Simulation summary

Compound; Space group; Case; experiment; Method; Remark; Result
Cs2ClBr; C2/m, No. 12; -; -; HSE06@PBE; -; calculated band gap 5.54 eV
BiGaO3; R3c, No. 161; (0001) biaxial strain, ε = -2.25%; -; DFT (PBEsol); -; mean electron mass 0.57 electron masses
In2Al3As5; C2, No. 5; (001) biaxial strain, ε = -1%; -; DFT (PBE); -; "longest distance from Al to its first shell of neighbours 2.487 Å; strain normal to the (001) plane 0.797 %"
La3Ni2B2N3; I4/mmm, No. 139; (001) biaxial strain, ε = -2.4%; unstrained La3Ni2B2N3 (I4/mmm): volume 14.38 Å³/atom (diffraction); MACE-MPA-0 (machine-learned potential); -; volume 13.9 Å³ per atom
cubic potassium tantalate; -; (001) biaxial strain, ε = -1%; -; SevenNet-l3i5 (machine-learned potential); -; "energy relative to the unstrained cell 3.844 meV/atom; mean in-plane stress, positive in tension -4.804 GPa"
AuCuSn2; P-31m, No. 162; +1.2% uniaxial strain parallel to [1-100]; -; PBE+D3(BJ); -; volume 21.2 Å³ per atom
cadmium fluoride; -; ultrathin sheet; -; PET-MAD-S 1.6 (machine-learned potential); -; mean in-plane Young's modulus of the sheet 38.13 N/m
2H-ScCuO2; P6_3/mmc, No. 194; (10-10) biaxial strain, ε = -2.4%; -; rigid-ion Morse (force field); -; "energy relative to the unstrained cell -3.216 meV/atom; mean in-plane stress, positive in tension -0.796 GPa"
Zr3Cu4Ge2; P-62m, No. 189; -1% uniaxial strain parallel to [1-100]; -; DFT (PBEsol); -; "lattice constant a 6.323 Å; lattice constant c 3.993 Å; density 8.037 g/cm³; mean distance to the nearest neighbour 2.512 Å; shortest distance from Ge to its first shell of neighbours 2.458 Å; longest distance from Ge to its first shell of neighbours 2.773 Å"
In5GaSbBi5; Pmm2, No. 25; -; -; PBE+D3(BJ); -; "lattice constant a 4.874 Å; lattice constant b 4.876 Å; lattice constant c 14.39 Å; density 8.791 g/cm³; mean distance to the nearest neighbour 3.085 Å"
YCo9Si4; I4/mcm, No. 140; -; net moment 0.114 μB/atom (roughly, at 2 K, from an Arrott plot of magnetisation, on a polycrystal); DFT (PBE); -; net moment 0.35 μB per atom
Hf4CNS2; P-3m1, No. 164; -; -; DFT (PBE); -; density of states within about 0.4 eV of the Fermi level 0.325 states/eV per atom
Pd2Ge; Pnma, No. 62; -; -; DFT (PBE); -; density of states within about 0.4 eV of the Fermi level 0.229 states/eV per atom
Zn3O4; Fd-3m, No. 227; (111) biaxial strain, ε = -1.2%; -; MACE-MPA-0 (machine-learned potential); -; "energy relative to the unstrained cell 2.056 meV/atom; mean in-plane stress, positive in tension -2.504 GPa"
CdMgTe2; P3m1, No. 156; -; -; DFT (PBE); -; lowest optical phonon at the zone centre (negative if imaginary) 33.78 cm⁻¹
antimony telluride; R-3m, No. 166; P = 2 GPa; Sb2Te3 (R-3m) at ambient pressure: volume 31.97 Å³/atom (302 K, diffraction); PBE+D3(BJ); -; volume 30.2 Å³ per atom
Al2TeSe; R3m, No. 160; -; -; rVV10; -; lowest optical phonon at the zone centre (negative if imaginary) 55.67 cm⁻¹
InVTe4; P-6m2, No. 187; non-spin-polarized; -; PBE+D3(BJ); -; volume 26.3 Å³ per atom
Bi2MnFeO6; R3, No. 146; (0001) biaxial strain, ε = +1.5%; -; DFT (PBEsol); -; net moment 0.70 μB per atom
indium oxychloride; -; ultrathin sheet; -; WC; -; electron affinity 4.92 eV
monoclinic zinc tungstate; -; -1% uniaxial strain parallel to [010]; unstrained ZnWO4 (P2/c): volume 11.07 Å³/atom (293 K, diffraction); SevenNet-l3i5+D3(BJ) (machine-learned potential); -; volume 11.3 Å³ per atom
Bi2PCl2I; -; ultrathin sheet; -; DFT (PBEsol); -; ionization potential 5.13 eV
lanthanum lutetium oxide; P3m1, No. 156; [0001], [1-100] shear strain component = +4.5%; LaLuO3 (Pnma): optical gap 5.6 eV (at an unstated temperature, on a single crystal); HSE06@PBE; doubtful: the step to a band edge, which was taken from another method's bands, may not hold here; calculated band gap 5.98 eV
VFeCoGe; F-43m, No. 216; -2.25% uniaxial strain parallel to [111]; -; LAK; doubtful; "density of states within about 0.2 eV of the Fermi level 0.292 states/eV per atom; mean Fermi velocity 2.199 10⁵ m/s; spin polarisation near the Fermi level 39.83 %; largest spin moment on one atom 1.394 μB"